Calculated properties

Sr2In [P-62m]; DFT (PBEsol); formation energy from the elements: -0.31 eV atom⁻¹
CrSb2 [Pnn2], uniaxial strain ε = +1% along [100]; DFT-LDA; magnetization M: 0.00 Bohr magnetons per atom; vs expt.: unstrained CrSb2 (I4/mcm): saturation moment per atom 0.4 μB (saturation moment)
Ca2PdAu3Ga2 [P3m1]; HSE06 hybrid DFT; volume: 20.5 Å3/atom
LaSn [Cmcm], sheared by +1.5% between the [100] and [010] axes; HSE06 hybrid DFT; near-Fermi-level density of states (DOS, window half-width ≈ 0.2 eV): 0.586 states/eV per atom; average Fermi velocity: 4.239 10⁵ m/s
Be4FeGe [F-43m]; DFT (PBEsol); bulk modulus B: 155 GPa
rhombohedral WS2, sheared by +1.5% between the [1-100] and [11-20] axes; DFT-LDA; harmonic mean of the directional hole effective masses: 0.731 m_e; energy relative to the unstrained structure: 1.224 meV/atom; stress in shear: 1.551 GPa; vs expt.: WS2 (single layer, P63/mmc): hole mass 0.4 m_e (monolayer, film, 110 K, ARPES)
Nb2TiN3 [Immm], ε_biax = -1.5% in the (100) plane; PET-OMat-S (machine-learned potential); volume: 10.4 Å3/atom
Ga4AlAs5 [I-4], +1% biaxial strain in the (001) plane; GFN1-xTB (tight binding) (remark: without LO-TO splitting); highest Γ-point phonon frequency: 311 cm-1